Computed values

* YCo3B2 [P6/mmm]: PBEsol spin magnetic moment μS on the cobalt atom 0.00 μ_B
* CsCl-type cobalt aluminide: r2SCAN+rVV10 spin magnetic moment μS on the cobalt atom 0.57 μ_B
* cobalt monoboride (CoB) [Pnma]: r2SCAN-L spin magnetic moment μS on the cobalt atom 0.00 μ_B
* full-Heusler Co2TiSn: vdW-DF3-opt2 spin magnetic moment μS on the cobalt atom 1.04 μ_B, spin magnetic moment μS on the titanium atom 0.02 μ_B; vs expt.: ordered moment = 1.03 μB (for Co, Moment per Co)
* CoGa2O4 [Imma], on the r2SCAN+U structure: PBEsol with its own U and V spin magnetic moment μS on the cobalt atom 2.59 μ_B
* Heusler Co2MnSn: vdW-DF2 spin magnetic moment μS on the cobalt atom 1.00 μ_B, spin magnetic moment μS on the manganese atom 3.20 μ_B; vs expt.: ordered moment = 0.75 μB (L2_1, for Co), ordered moment = 3.6 μB (L2_1, for Mn)
* cubic cobalt diselenide [Pa-3]: PBE0 spin magnetic moment μS on the cobalt atom 1.15 μ_B
* RbCoF3 [Pm-3m]: revPBE+D3 spin magnetic moment μS on the cobalt atom 2.53 μ_B; vs expt.: RbCoF3 (phase not stated): ordered moment = 3 μB (for Co, 4.2 K)
* α-dicobalt silicide: MS2 spin magnetic moment μS on the cobalt atom 0.76 μ_B
* B20 cobalt monosilicide: RPBE spin magnetic moment μS on the cobalt atom 0.00 μ_B
* perovskite potassium cobalt trifluoride: HSEsol spin magnetic moment μS on the cobalt atom 2.62 μ_B; vs expt.: ordered moment = 3.3 μB (perovskite, for Co)
* CoFe2O4 [Imma]: B3LYP spin magnetic moment μS on the cobalt atom 2.55 μ_B, spin magnetic moment μS on the iron atom 3.94 μ_B
* Heusler Co2VGa: LAK spin magnetic moment μS on the cobalt atom 1.55 μ_B, spin magnetic moment μS on the vanadium atom 0.18 μ_B
* CdI2-type cobalt bromide: HSEsol spin magnetic moment μS on the cobalt atom 2.65 μ_B; vs expt.: ordered moment = 2.86 μB (for Co, 4.2 K)
* α-cobalt(II) orthosilicate: revTPSS spin magnetic moment μS on the cobalt atom 2.53 μ_B; vs expt.: ordered moment = 3.35 μB (single crystal, for Co, 2.5 K, Co2 (4c) site, neutron diffraction)
* full-Heusler Co2TiSi: AM05 spin magnetic moment μS on the cobalt atom 0.91 μ_B, spin magnetic moment μS on the titanium atom 0.01 μ_B
* trirutile cobalt tantalate: PBE0 spin magnetic moment μS on the cobalt atom 2.64 μ_B
* cobalt phosphorus trisulfide (CoPS3) [C2/m]: BLYP (remark: it relaxed far from the starting structure) spin magnetic moment μS on the cobalt atom 0.92 μ_B; vs expt.: ordered moment = 3.36 μB (monoclinic layered, single crystal, for Co, 4 K, single-crystal neutron diffraction)
* columbite cobalt niobate: r2SCAN spin magnetic moment μS on the cobalt atom 2.55 μ_B
* LaCoGe3 [I4mm]: HSE06+D3 spin magnetic moment μS on the cobalt atom 0.00 μ_B
* CoCO3 [R-3c]: optB86b-vdW spin magnetic moment μS on the cobalt atom 2.46 μ_B
* full-Heusler Co2TiGa: vdW-DF3-opt2 spin magnetic moment μS on the cobalt atom 0.59 μ_B
* CoGa3 [P42/mnm]: MS2 spin magnetic moment μS on the cobalt atom 0.00 μ_B
* spinel cobalt chromite: HSEsol spin magnetic moment μS on the cobalt atom 2.47 μ_B, spin magnetic moment μS on the chromium atom 2.44 μ_B
* CdCl2-type cobalt(II) chloride: BLYP (remark: it relaxed far from the starting structure) spin magnetic moment μS on the cobalt atom 2.52 μ_B; vs expt.: ordered moment = 3.15 μB (for Co, 4.2 K)
* shandite-type Co3Sn2S2: BEEF-vdW spin magnetic moment μS on the cobalt atom 0.38 μ_B; vs expt.: ordered moment = 0.32 μB (rhombohedral shandite-type, kagome Co layers, single crystal, for Co, 2 K, bulk magnetization)
* Co3O4 [Fd-3m]: rVV10 spin magnetic moment μS on the cobalt atom 2.13 μ_B; vs expt.: ordered moment = 3.26 μB (spinel, powder, for Co, 4.2 K, neutron diffraction)
* Co2Al5 [P63/mmc]: LDA spin magnetic moment μS on the cobalt atom 0.00 μ_B
* trirutile cobalt antimonate: PBE0 spin magnetic moment μS on the cobalt atom 2.63 μ_B; vs expt.: ordered moment = 3.3 μB (for Co, give or take 0.2, extrapolated to 0 K, by neutron diffraction)
* cobalt(II) titanate (CoTiO3) [R-3]: PBEsol spin magnetic moment μS on the cobalt atom 2.39 μ_B; vs expt.: ordered moment = 3.08 μB (for Co, at 1.5 K, by neutron diffraction, on a powder)
* Heusler Co2FeGe: RPBE spin magnetic moment μS on the cobalt atom 1.45 μ_B, spin magnetic moment μS on the iron atom 2.95 μ_B; vs expt.: ordered moment = 2.56 μB (for Fe, 5 K, powder neutron diffraction)
* double perovskite Ba2CoWO6: r2SCAN+D4 spin magnetic moment μS on the cobalt atom 2.60 μ_B; vs expt.: ordered moment = 2 μB (cubic double perovskite, rock-salt ordered, powder, for Co, 2 K, neutron diffraction)